Calculated properties

r²SCAN+rVV10 gives K2CaSn2S4 in C2/m a hole eff. mass (directional harmonic avg.) of 0.775 m_e. mBEEF predicts that Ta3Ir in Pm-3n, #223 has a density of states within about 0.4 eV of the Fermi energy of 0.529 states/eV per atom. LDA gives a (110) slab of Ca5ZnIn4 in P4/mmm, #123 (film thickness 10.7 Å) (remark: doubtful: it includes the strain energy of another functional's geometry) a surface energy of 0.9 J m-2. SevenNet-0 (machine-learned potential) gives ThZrTiO6 in Cm, #8 a formation energy per atom of -3.4 eV per atom. PBEsol predicts that zinc incorporated on the indium sublattice (Zn_In) in InSn in Pmmn, #59 (12.5% Zn doping) has a mean dopant-site bond length (CN = 12) of 3.258 Å and a per-atom volume change ΔV/V0 of -2.074 %. SevenNet-l3i5 (machine-learned potential) predicts that CsAgSe4 in P2_12_12_1, #19 has a mean atomic volume of 33 Å³/atom. In the lab, it shows a volume of 30.79 Å³/atom (diffraction). LAK gives copper incorporated on the cobalt sublattice (Cu_Co) in Co2AuSn4 in R-3m, #166 (1/8 substitution) (remark: doubtful: it includes the strain energy of another functional's geometry) an energy of substitution of -0.5 eV. r²SCAN+rVV10 predicts that a (101) slab of Ni4Cu5 in I4/mmm, #139 (film thickness 9.5 Å) has a total magnetic moment per atom of 0.2 μB per atom.